crystal	space group	case	method	remark	volume per atom [Å³ per atom]	experimental value
ZrTiCu2	Amm2	-1.6% biaxial strain in the (100) plane	EAM (force field)	doubtful: it relaxed to a cell whose proportions differ from the given one's by over 8%	15.1	-
TiSnPb₂O₆	No. 99	+2% (001) biaxial strain	MACE-MPA-0 (machine-learned potential)	-	14.0	-
Zn₃HgS₃Se	No. 156	-	DFT (PBEsol)	-	21.4	-
Cd₂MgS₃	No. 186	pressurized to 4.5 GPa	DFT-LDA	-	22.3	-
TaBaS₃	No. 194	-	PET-OMAD-S (machine-learned potential)	-	22.6	volume 23.31 Å³/atom (diffraction)
L10 FeNi	No. 123	-	DFT (PBE)	-	11.5	volume 11.49 Å³/atom (diffraction)
Zn2Al5	C2/m	+1.5% biaxial strain in the (001) plane	DFT (PBE)	-	16.5	-
Pb2HfTiO6	Amm2	-	DFT (PBE)	-	13.9	-
wurtzite silicon carbide	-	-0.75% (0001) biaxial strain	r2SCAN meta-GGA	-	10.2	unstrained SiC (P63mc): volume 10.34 Å³/atom (diffraction)
Fe2Co5Ni3	P3m1	-	DFT (PBEsol)	-	10.5	-
ZrTiSi4	Amm2	-1.2% biaxial strain in the (100) plane	DFT-LDA	-	14.7	-
CuPt-ordered InGaSb2	R3m	-	CHGNet 0.3.0 (machine-learned potential)	-	33.1	-
V₂Zr₂GeSi	No. 99	-	PET-OMat-S (machine-learned potential)	-	16.7	-
KRbAl2Ge2O8	P3	+2% biaxial strain in the (0001) plane	SevenNet-0 (machine-learned potential)	-	16.9	-
GeSi₂	No. 8	-	GFN1-xTB (tight binding)	-	22.8	-
In3GaSe2S2	P3m1	at 3 GPa	PBE+D3(BJ)	-	24.5	-
Sn₂S₃Se	No. 8	-	PET-OMAD-S+D3(BJ) (machine-learned potential)	-	21.7	-
hafnium monosilicide	No. 194	-	DFT-LDA	-	19.0	HfSi (Pnma): volume 16.97 Å³/atom (diffraction)
AlTaO4	Cmc21	-	SevenNet-l3i5 (machine-learned potential)	-	11.7	AlTaO4 (C2/m): volume 11.73 Å³/atom (diffraction)
CrZrCN	Cm	-	DFT (PBEsol)	-	10.4	-
silica	No. 141	pressurized to 4 GPa	non-SCC DFTB (tight binding)	-	8.1	SiO2 (P3121) at ambient pressure: volume 12.62 Å³/atom (diffraction)
hexagonal-diamond germanium	-	-	DFT (PBE)	-	24.0	Ge (Fd-3m): volume 22.63 Å³/atom (298 K, diffraction)
SnCdNa₂Se₄	No. 121	-	DFT (PBEsol)	-	24.6	-
AlGe₂TaO₆	No. 225	pressurized to 4 GPa	DFT-LDA	-	10.7	-